DFT results

formula	space group	case	method	remark	computed VBM–CBM gap [eV]	measured
NbNi3	Pmmn	-3% uniaxial strain along [100], other dimensions held	DFT (PBEsol)	-	0.0	-
LaAg2BiO2Se2	P4mm	-	HSE06 hybrid DFT	-	1.1	-
FrRb2SbTe4	I-42m	-	r2SCAN meta-GGA	-	0.9	-
InBr	Cmcm	-	GW (G₀W₀@PBE)	-	1.3	band gap = 2.13 eV (single crystal, 2 K, wavelength-modulated absorption)
Cd4HgTe2Se3	Cm	+3% biaxial strain in the (100) plane	DFT (PBEsol)	doubtful: the gap is so narrow that the bands may be crossed or inverted	0.0	-
strontium lanthanum tin oxide (SrLa2SnO6)	R3	+1% biaxial strain in the (0001) plane	DD-PBE0	-	5.5	-
hafnium zirconium titanium oxide (Hf2ZrTiO8)	C2/m	+1.5% biaxial strain in the (001) plane, other dimensions held	GW (G₀W₀@HSE06)	-	4.5	-
gallium aluminum phosphide (Ga2AlP3)	P3m1	-	DFT-LDA	-	1.4	-